- wurtzite MnO: r2SCAN+U net magnetization 0.0 μB/atom
- AgVMoTeO8 (P2/c): r2SCAN meta-GGA mass per unit volume 5.20 g/cc, ΔE vs. competing phases 22 meV per atom, cohesive energy (E_coh) 4.89 eV per atom
- MgRu3Os3Al2Si7 (P-1): HSE06 hybrid DFT calculated band gap Eg 0.8 eV
- Sc6Ni15Si7 (R3m): r2SCAN meta-GGA atomic volume 13 Å³ per atom
- TlFe(BO3)2 (R-3): r2SCAN+U calculated band gap Eg 2.3 eV
- CdBeTe2 (I-42d): r2SCAN+rVV10 atomic volume 28 Å³ per atom
- BiMg2ScO6 (R3): r2SCAN meta-GGA shear modulus 75 GPa, Young's modulus of elasticity 192 GPa
- Ag12PbMg5Ge6Se24(10-1) surface (C2): r2SCAN meta-GGA (remark: perhaps lowered by a distortion) surface formation energy 0.4 J/m^2
- Si2H2S3 (Pnma): r2SCAN+D3 wavenumber of the strongest IR band 471 cm^-1, IR intensity of the strongest mode 1353 km/mol per formula unit, total integrated infrared absorption intensity per unit volume 22.48 km/mol per Å³, strength of the most intense infrared absorption line normalised to the summed strength of all lines 46 %, ω_max(Γ) without LO-TO splitting 2277 cm^-1
- CsSnP3 (R-3m): HSE06 hybrid DFT calculated Eg (direct) 1.92 eV, bandgap calculated with spin–orbit coupling (SOC) 1.89 eV
- Pd3Tl (P63/mmc): r2SCAN meta-GGA enthalpy of formation -0.2 eV per atom
- Zr2B2Cl (P63/mmc): r2SCAN meta-GGA bulk modulus 127 GPa
- cubic La2O3 (Ia-3), (111) surface: r2SCAN meta-GGA (remark: on (111), next to La and O) dissociative adsorption barrier of gas-phase H2 (r2SCAN) 0.28 eV, Ea(H2* dissociation, r2SCAN) 0.38 eV, transition-state energy ETS for dissociative adsorption of H2 (r²SCAN) 0.28 eV
- MgAlB6 (Cmce): r2SCAN meta-GGA mass per unit volume 2.49 g/cc, ΔE vs. competing phases 188 meV per atom, cohesive energy (E_coh) 5.28 eV per atom
- Ruddlesden–Popper Ba3Sn2O7: the study of doping limits (r2SCAN, against HSE06's band edges) lowest Fermi level attainable by p-type doping, referenced to the VBM 0.94 eV, depth of the n-type pinning level below the bottom of the conduction band -0.64 eV
- Mg2CdO3 (P-3m1): r2SCAN meta-GGA net magnetization 0.0 μB/atom
- BaMg5Ge3 (Pnma): r2SCAN meta-GGA net magnetization 0.0 μB/atom
- LaAsO3 (P21/m): r2SCAN+rVV10 net magnetization 0.0 μB/atom
- Ba2Au2Ge (Cmcm): r2SCAN meta-GGA atomic volume 31 Å³ per atom
- Sr5CuV3O13 (P63/m): r2SCAN meta-GGA mass per unit volume 4.36 g/cc, ΔE vs. competing phases -11 meV per atom, cohesive energy (E_coh) 5.84 eV per atom
- AgAu2Sc2InO6 (C2/m): HSEsol atomic volume 14 Å³ per atom
- Sc5Ge3(0001) surface (P63/mcm): r2SCAN meta-GGA surface formation energy 1.4 J/m^2
- BIBO (BiB3O6): HSE06 with spin-orbit coupling calculated band gap Eg 4.9 eV; vs measured: band gap 4.55 eV (single crystal)
- Ca9Sb2Te6 (P-31m), neutral Te vacancy, Te-rich: r2SCAN+rVV10 E_f 4.3 eV